Computed values

Task: estimate the r²SCAN+rVV10 result for the (112̄0) facet of magnesium scandium sulfide MgScS₂ in R3̄m (5.4 Å film).
Answer: DOS near EF (about ±0.2 eV) 0.559 states/eV per atom

Task: estimate the AM05 result for the (010) surface of Ni3Si4 in C2/m (7.2 Å film).
Answer: DOS near EF (about ±0.2 eV) 0.516 states/eV per atom

Q: What does DFT-HSE06 give for the (010) facet of strontium magnesium oxide SrMg₂O₃ in Immm (4.1 Å film)?
A: The calculated minimum vertical band gap is 4.376 eV.

Q: What does r²SCAN+D3(BJ) give for intermetallic SrPdZnGa₂ in I4̄m2?
A: The DOS near EF (about ±0.2 eV) is 0.499 states/eV per atom.

Task: estimate the DFT-HSE06 result for the (112̄0) facet of intermetallic BaPtGa₂ in R3̄m (8.6 Å film).
Answer: WF 3.2 eV

Task: estimate the r²SCAN+SOC result for the (100) facet of vanadium molybdenum boride V₂MoB₄ in Immm (7.5 Å film) (remark: doubtful: it includes the strain energy of another functional's geometry).
Answer: specific surface energy 3.5 J/m2

Task: estimate the DFT-r2SCAN result for HMgOF in Pmn2₁.
Answer: volume per atom 9 Å³ per atom
Experimentally, HMgOF (Pnma) has a volume of 9.10 Å³/atom (diffraction).

Task: estimate the WC result for a Mg atom occupying an Al lattice site (site 2 of 2) in strontium aluminum telluride SrAl₂Te₄ in P4/nbm (1 in 8) (remark: doubtful: it includes the strain energy of another functional's geometry).
Answer: substitution energy E_sub 0.2 eV

Q: What does DFT-r2SCAN give for the (110) facet of barium iridium gold germanide Ba₂IrAuGe in P4/nmm (4.3 Å film) (remark: doubtful)?
A: The WF is 3.0 eV.

Task: estimate the DFT (LDA) result for LaAg2Sn2 in I4/mmm.
Answer: DOS near EF (about ±0.4 eV) 0.283 states/eV per atom

Q: What does r²SCAN+D3(BJ) give for a S atom occupying a Se lattice site in Sb₄SeTe₅ in R3m (1 in 4)?
A: The cell length a is 4.231 Å, the c-axis lattice parameter is 61.02 Å, the mean distance between the dopant and its 3 nearest neighbours is 2.705 Å and the change in average atomic volume is -0.400 %.

Q: What does DFT-PBEsol give for the (100) facet of intermetallic BaMn₂Bi₂ in I4/mmm (6.8 Å film) (remark: not the ground state)?
A: The WF is 3.3 eV.

Q: What does DFT-PBEsol give for the (112̄0) facet of calcium gold arsenide CaAuAs in P6̄m2 (6.5 Å film)?
A: The specific surface energy is 0.9 J/m2.

Task: estimate the DFT-HSE06 result for the calcium nickel silicide CaNi₃Si₂ in P6/mmm.
Answer: DOS near EF (about ±0.4 eV) 0.421 states/eV per atom

Task: estimate the DFT-HSE06 result for Ge substituting for Al (next to 1 N) in In6Al2N5P3 in P1 (1 in 4) (remark: doubtful: it includes the strain energy of another functional's geometry).
Answer: substitution energy E_sub 2.2 eV

Task: estimate the DFT-HSE06 result for neutral interstitial O in barium strontium rhenium oxide Ba₂SrReO₆ in C2/m (30-atom cell).
Answer: DOS near EF (about ±0.4 eV) 0.240 states/eV per atom